crystal	symmetry	case	method	remark	result	expt.
TaRhCo4	F-43m, no. 216	-	optB88-vdW	-	energy of formation -0.18 eV/atom	-
CaPdSn4	Cmcm, no. 63	-	PET-OMat-S (machine-learned potential)	-	lowest optical phonon at the zone centre (negative if imaginary) 26.81 cm⁻¹	-
SrCu2BiF8	P-1, no. 2	-	PBEsol	-	largest spin moment on one atom 0.413 μB	-
PdAu3Sb6	P3m1, no. 156	-	PBEsol+DMFT	-	computed band gap 0.00 eV	-
Ca2CuF8	C2/m, no. 12	biaxially strained by +3% in the (010) plane, cell otherwise fixed	SevenNet-l3i5 (machine-learned potential)	-	energy relative to the unstrained cell 11.69 meV/atom; mean in-plane stress, positive in tension 4.260 GPa	-
In2Ga3P4Sb	R3m, no. 160	-1.5% [11-20] uniaxial strain	r2SCAN	-	volume 23.9 Å³/atom	-
L10 NiPt	-	-	PET-OMat-S (machine-learned potential)	-	volume 13.3 Å³/atom	-
CaFeNiSi2	I-4m2	-1% biaxial strain in the (001) plane	r2SCAN-L	-	energy relative to the unstrained cell 2.554 meV/atom; mean in-plane stress, positive in tension -2.602 GPa	-
TiRhPtCu	Pmmm, no. 47	-	HISS	-	density of states within about 0.2 eV of the Fermi level 0.137 states/eV per atom; shear modulus (Hill average) 108.3 GPa; Young's modulus (Hill average) 281.4 GPa; Poisson's ratio (Hill average) 0.299; longitudinal speed of sound in a polycrystal 5.501 km/s; transverse speed of sound in a polycrystal 2.946 km/s	-
H4GeNCl3	R3, no. 146	-	r2SCAN+rVV10	-	density 2.126 g/cm³; mean distance to the nearest neighbour 1.607 Å; lattice constant a 7.076 Å; lattice constant c 10.65 Å; mean distance from the Ge site to its 3 nearest neighbours 2.364 Å	-
tetragonal GeS2	I-42d, no. 122	-	r2SCAN	-	volume 24.2 Å³/atom	volume 22.88 Å³/atom (diffraction)
Ba2SrAl2As4	C2/m, no. 12	-	N12	doubtful: the gap is so narrow that the bands may be crossed or inverted	computed band gap 0.03 eV	-